Formula & Symmetry & Functional & Remark & Bulk modulus [GPa] & measured \\
\hline
HfWVC3 & P3m1 & PET-OMat-S (machine-learned potential) & - & 286 & - \\
NiPtCoCu & Pmmm, orthorhombic & EAM (force field) & - & 189 & - \\
AlGa2P2As & P3m1, trigonal & GFN1-xTB (tight binding) & - & 64 & - \\
B1 ZnO & - & PBE & doubtful & 166 & bulk modulus 194 GPa (powder, 300 K, high-pressure X-ray diffraction) \\
Cu2NiCo3 & Cm, monoclinic & EAM (force field) & - & 153 & - \\
ordered Sn0.125Si0.875C & P3m1, trigonal & SevenNet-l3i5 (machine-learned potential) & - & 202 & - \\
Ni2SeTe & P-3m1 & PET-OMat-S (machine-learned potential) & - & 101 & - \\
ZrHf3O8 & Immm & SevenNet-0 (machine-learned potential) & - & 192 & - \\